{"formula": "KSi₂N₄H₃ (001) surface", "sg": "P2₁", "xc": "r2SCAN+rVV10", "ionization energy [eV]": 2.6}
{"formula": "ZnPdSm", "sg": "P6̄2m", "xc": "DFT (r2SCAN)", "density [g/cm³]": 8.81, "energy above competing phases [meV/atom]": 10, "states at Fermi level [per eV per atom]": 0.65}
{"formula": "CaTlP₃O₉", "sg": "P6̄c2", "xc": "DFT (r2SCAN)", "net magnetic moment [μB/atom]": 0.0}
{"formula": "AlRu₂La₂ (100) surface", "sg": "C2/c", "xc": "DFT (r2SCAN)", "work function [eV]": 2.7}
{"formula": "Co₂HgS₂", "sg": "I4/mmm", "xc": "DFT (PBE)", "net magnetic moment [μB/atom]": 0.2}
{"formula": "Ir₄LaB₄", "sg": "P4₂/nmc", "case": "treated as non-magnetic", "xc": "DFT (r2SCAN)", "volume [Å³/atom]": 12, "observed": "Ir4LaB4 (P42/n): volume = 12.99 Å³/atom (diffraction)"}
{"formula": "Ba in a 8 nm thick Al₅Ga₁₇In₁₄N₃₆ layer", "xc": "HSE06 with charge correction, with the valence edge from PBE+U shifted to HSE06", "level above the valence edge [eV]": 1.132}
{"formula": "BiRh₃La₂", "sg": "R3̄m", "xc": "r2SCAN+rVV10", "volume [Å³/atom]": 21}
{"formula": "OsNb₂B₂", "sg": "P4/mnc", "xc": "DFT (r2SCAN)", "volume [Å³/atom]": 12}
{"formula": "WAs2", "sg": "C2/m", "xc": "DFT (PBEsol)", "formation energy [eV/atom]": -0.1}
{"formula": "H in W doped with 100 ppm Hf at T = 285 °C", "xc": "DFT (PBE)", "trap's binding energy [eV]": 0.239}
{"formula": "ZnCdP₂O₇", "sg": "C2", "xc": "evGW0 from r2SCAN", "least direct gap by evGW0 [eV]": 7.46}
{"formula": "ReCuO₄", "sg": "I4̄", "xc": "DD-r2SCANH with spin-orbit coupling", "calculated band gap [eV]": 2.9}
{"formula": "IrOsPaBa (001) surface", "sg": "Pmmn", "xc": "DFT (r2SCAN)", "surface energy [J/m2]": 0.2}
{"formula": "Cs₂Mg₂S₃O₁₂ (100) surface", "sg": "P2₁3", "xc": "DFT (r2SCAN)", "ionization energy [eV]": 6.0}
{"formula": "WN", "sg": "Pm-3m", "xc": "DFT (r2SCAN)", "volume [Å³/atom]": 11, "observed": "WN (P-6m2): volume = 10.23 Å³/atom (diffraction)"}